First-principles data

Crystal	Space group	System	Theory	Remark	Result	measured
aluminum nitride (AlN)	F-43m, No. 216	[110] axis strained uniaxially by -1%	HSEsol	-	calculated band gap 4.42 eV	unstrained AlN (zinc blende, F-43m): band gap = 5.34 eV (indirect)
SnPt2HfCa	I-4m2, No. 119	-	HSE06 hybrid DFT	-	lowest zone-center optical phonon frequency (negative if imaginary) 80.79 1/cm	-
Cd2Cu4SiGeS8	Pm, No. 6	-	BEEF-vdW	doubtful: it includes the strain energy of another functional's geometry	formation energy from the elements -0.50 eV atom⁻¹	-
AuSrSb	P-6m2, No. 187	-	WC	-	DOS within ~0.2 eV of E_F 0.199 states/eV per atom	-
RbO4Cl	I-42m	-	HSE06 hybrid DFT	-	calculated direct band gap 7.682 eV	-
Cu4AgNb	F-43m, No. 216	-	HSE06 hybrid DFT	without LO-TO splitting	highest optical phonon frequency at Γ 342 1/cm	-
Ga2Te5	I4/m	-	r2SCAN+D4	-	atomic volume 31.7 Å3/atom	-
TiSc4O8	C2/m, No. 12	-1.5% biaxial strain parallel to (010)	HSE06 hybrid DFT	-	calculated band gap 4.51 eV	-
CdZn7Se2Te6	Pmm2	-1.6% biaxial strain in the (010) plane	r2SCAN meta-GGA	-	calculated direct band gap 1.415 eV	-
Al3InN4	P3m1, No. 156	under 8 GPa pressure	DFT (PBEsol)	-	lowest zone-center optical phonon frequency (negative if imaginary) 91.12 1/cm; Tr(κ_L)/3 at 300 K 99.19 W/m·K; κ_lat ⊥ c at 300 K 131.1 W/m·K; lattice thermal conductivity κ_L along c at 300 K 35.39 W/m·K; mean phonon thermal conductivity κ_ph at 300 K, excluding phonon-isotope scattering 99.72 W/m·K	-
ScSb3Se4Te2	Pm, No. 6	-	r2SCANh	-	calculated band gap 1.02 eV	-
HfZr5Rh4Cu2	I4mm	+4.5% biaxial strain in the (110) plane, other dimensions held	r2SCAN-L	-	DOS within ~0.4 eV of E_F 0.945 states/eV per atom	-
I2Cl	P1, No. 1	-	PET-OMAD-S+D3(BJ) (machine-learned potential)	-	frequency of the highest optical mode at Γ in the computed cell 311.1 1/cm	-
RhNb2Si2	P4/mbm, No. 127	-	HISS	-	DOS within ~0.2 eV of E_F 0.443 states/eV per atom	-
ZrNiO3	R-3, No. 148	+0.5% biaxial strain parallel to (10-10)	rigid-ion Morse (force field)	without LO-TO splitting	highest optical phonon frequency at Γ 783 1/cm	-
HfRb2IBr5	I4mm, No. 107	-	HSE06+BSE	-	E_b^exc of the direct-exciton ground state 1.097 eV; energy of the first bright exciton 2.845 eV; real part of the complex refractive index at 589 nm with excitonic effects 2.152	-
Cd2SiS4	I-42m, No. 121	-	DFT-LDA	-	calculated band gap 2.12 eV	-
SnPb3O4	I4mm	-	HSE06 hybrid DFT	-	lowest zone-center optical phonon frequency (negative if imaginary) 63.69 1/cm	-
γ′-Co3Ta	-	+2.4% biaxial strain parallel to (111)	mBEEF	-	atomic volume 11.8 Å3/atom	unstrained Co3Ta (Pm-3m): volume = 12.36 Å³/atom (diffraction)
Al2CuIrMo2	F222, No. 22	-	PET-OMAD-S (machine-learned potential)	-	lowest zone-center optical phonon frequency (negative if imaginary) 100.5 1/cm	-
BaZnOSe	P3m1	on the lattice of BaZnOTe	r2SCAN meta-GGA	-	lowest zone-center optical phonon frequency (negative if imaginary) 64.82 1/cm	-
GeSi5C2	Pmm2, No. 25	[100] axis strained uniaxially by +1.2%	r2SCAN+SOC	doubtful: the average over energy may be far from the value at the Fermi level itself, and can even change the other way	DOS within ~0.2 eV of E_F 0.034 states/eV per atom	-
Ag	Fm-3m	+1.5% biaxial strain in the (110) plane	DFT (PBEsol)	-	atomic volume 16.9 Å3/atom	unstrained Ag (Fm-3m): volume = 16.87 Å³/atom (diffraction)
Pt2MgSi2	C2/m, No. 12	-	HSE12	-	DOS within ~0.2 eV of E_F 0.213 states/eV per atom	-
Sn2ZrS3Se3	P3m1, No. 156	at the lattice parameters of ZrPt2S3Se3	rVV10	-	lowest zone-center optical phonon frequency (negative if imaginary) 39.56 1/cm	-
Ni4PtMn	Cmmm, No. 65	[100] axis strained uniaxially by +0.75%	r2SCAN meta-GGA	-	a-axis lattice constant 3.667 Å; b-axis lattice constant 10.70 Å; cell length c 3.649 Å; mass per unit volume 11.24 g/cc; average nearest-neighbour interatomic distance 2.494 Å; shortest Pt nearest-neighbour distance 2.586 Å	-
TiVGe4	F222	-	HSE06 hybrid DFT	-	formation energy from the elements -0.29 eV atom⁻¹	-
PbSi5C2	Amm2, No. 38	-	HSE06 hybrid DFT	-	atomic volume 16.4 Å3/atom	-
In3Sc2YSe6	C2/m, No. 12	-	SevenNet-0 (machine-learned potential)	without LO-TO splitting	highest optical phonon frequency at Γ 200 1/cm	-
Cd2PbSeS2	Cm, No. 8	-	r2SCAN meta-GGA	-	ε_s 10.8	-
MgAgZn	Imma	-	r2SCAN meta-GGA	-	electrical resistivity at 300 K 8.5 μΩ·cm	-
LiAgSe	Cmme	-	DFT (PBEsol)	-	calculated direct band gap 2.139 eV	-